monoclinic AlICl4 (space group C2) by rev-vdW-DF2 => average volume per atom 31.2 Å³ per atom
monoclinic SnTaN3 (space group Cc) by r2SCAN => average volume per atom 18.9 Å³ per atom
NaLu2CuO4 (space group P-3m1) by r2SCAN => average volume per atom 13.7 Å³ per atom
tetragonal KCu2Se2 (space group I4/mmm) by r2SCAN => minimum over directions of the r2SCAN phonon-limited resistivity ρ at 300 K 33.92 μΩ·cm
fluorite-type PtGa2 (space group Fm-3m) by PBEsol => average volume per atom 17.3 Å³ per atom [measured: volume 17.21 Å³/atom (diffraction)]
Y3Ni2Ru4Sn5 (space group Immm) by r2SCAN => ΔH_f -0.41 eV/atom
antifluorite dipotassium monoxide by r²SCAN+rVV10 => ΔH_f -1.22 eV/atom [measured: formation enthalpy -363 kJ/mol (cubic)]
KAgBi2S4 (space group R-3m) by HSE06 => calculated E_gap 1.51 eV
orthorhombic CsPbBi (space group Imm2) by r²SCAN+rVV10 => average volume per atom 41.9 Å³ per atom
monoclinic Bi2Te2S (space group C2/m) by r²SCAN+rVV10 => D_calc 7.29 g/cm³, cohesive energy (E_coh) 2.95 eV/atom [measured: Bi2Te2S (tetradymite, R-3m): density 7.3 g/cm³]
orthorhombic Ba2PdTe4 (space group Immm) by r²SCAN+rVV10 => photon-energy span of the optically clear window above the lowest-lying plasmon mode 0.00 eV, width of the spectral range with hyperbolic behavior 1.56 eV, C*_ab 28, L* 68, a* (redness/greenness) 15, b* (yellowness/blueness) 24
monoclinic phosphorus nitride imide (PN2H) (space group Cc) by HSE06 => calculated E_gap 6.11 eV
trigonal TlSbSiO6 (space group P-31c) by r2SCAN => D_calc 7.33 g/cm³, cohesive energy (E_coh) 4.70 eV/atom
CsGaSe2-mC16 (space group C2/c) by r2SCAN => electronic part of the relative permittivity at the r²SCAN level 4.18
hexagonal MgB (space group P63/mmc) by r2SCAN => D_calc 2.31 g/cm³, cohesive energy (E_coh) 4.08 eV/atom, electronic density of states at the Fermi level N(E_F) 0.228 per eV per atom
cubic Ba2PdZrO6 (space group Fm-3m) by PBEsol, harmonic => minimum PBEsol ω_opt at Γ (< 0 if imaginary) 116 cm^-1, highest zone-centre vibrational frequency in PBEsol neglecting LO–TO splitting 752 cm^-1, min ω_ph(q) over cell-doubling q (PBEsol, < 0 if imaginary) 88 cm^-1, GGA-PBEsol frequency of the leading phonon instability (negative, 0 if absent) 0 cm^-1, maximum phonon frequency (PBEsol) 760 cm^-1, mean vibrational frequency calculated with the PBEsol functional 306 cm^-1
SrHI (space group P4/nmm), gap: HSE06, wavelength: 532, thickness: 500 by an independent-particle absorption spectrum (r²SCAN, shifted to HSE06's gap) => calculated absorption onset relative to the band gap 0.78 eV, difference in optical absorption threshold between polarizations 0.10 eV, α(532 nm) 0.00 per μm, photovoltaic efficiency limit for an absorber thickness of 500 nm 0.0 %, optical constant n at 532 nm 2.04, birefringence at 532 nm 0.011
ScAl3O6 (space group C222) by r2SCAN => D_calc 2.68 g/cm³, cohesive energy (E_coh) 6.41 eV/atom
BaCaNI (space group R3m) by r²SCAN+rVV10 => calculated E_gap 1.98 eV
cubic BaPtSi (space group P213) by PBEsol => bulk resistivity at room temperature 34.2 μΩ·cm
tetradymite-type Sb2Te2Se, temperature: 600, doping: 20 by r2SCAN => conductivity effective mass at an electron concentration of 10²⁰ cm⁻³ and 600 K 0.25 m_e, n-type N_v*K* at 600 K and a carrier density of 10²⁰ cm⁻³ 3.9, doping-optimised n-type power factor along the most favourable axis at 600 K for a 10 fs scattering time 56.1 μW/(cm K²), n-type PF_best/PF_worst at 600 K and the optimal doping for the best axis 1.0, p-type Fermi surface complexity factor N_v*K* at 10²⁰ cm⁻³ and 600 K 10.9, ratio of the maximum p-type power factor along the best axis to the worst-axis power factor at the same carrier concentration and 600 K 1.4
orthorhombic bismuth oxysulphide (Bi2O2S) (space group Pnnm) by r2SCAN => ion-clamped dielectric constant 9.52
rhombohedral ZnGaSbTe (space group R3m) by an optimally tuned hybrid (PBE-based, with a spin-orbit correction) => calculated lowest direct band gap minus fundamental band gap from the optimally tuned hybrid 0.00 eV
orthorhombic uranium boron carbide (UBC) (space group Cmcm) by r2SCAN => net magnetization 0.00 Bohr magnetons per atom
LiTi3O3 (space group Pm-3m), no spin by r2SCAN => average volume per atom 10.1 Å³ per atom
tetragonal Cs3PdH3 (space group P4/mmm) by r2SCAN => maximum zone-center phonon frequency without the nonanalytic correction 1782 cm^-1, position of the strongest Raman peak 264 cm^-1, Raman efficiency of the most intense line above 50 cm⁻¹ 1006.1 10⁻⁹ per cm and steradian, combined scattering efficiency of all Raman peaks above 50 cm⁻¹ (longitudinal optical phonons omitted) 1127.6 10⁻⁹ per cm and steradian, area of the strongest Raman peak normalized to the total area above 50 cm⁻¹ (LO phonons omitted) 89 %
monoclinic MgNiP2 (space group P21/c) by r2SCAN => ΔH_f -0.44 eV/atom
rhombohedral Tc4Fe2GeSb (space group R-3m) by r2SCAN => calculated E_gap 0.00 eV
orthorhombic indium(II) sulfide (InS) (space group Pnma) by r²SCAN+rVV10 => ΔH_f -0.69 eV/atom [measured: InS (Pnnm): formation enthalpy -33 kcal/mol (298 K)]
tetragonal LiSrH2I (space group I4mm) by r2SCAN => E_compound − E_competing phases 98 meV/atom
Sr6N3Br2F (space group P-3m1) by r2SCAN => net magnetization 0.00 Bohr magnetons per atom
KBaTa2O6 (space group Fm-3m) by r2SCAN => photon-energy span of the optically clear window above the lowest-lying plasmon mode 2.75 eV, width of the spectral range with hyperbolic behavior 0.00 eV, C*_ab 41, L* 17, a* (redness/greenness) 37, b* (yellowness/blueness) -18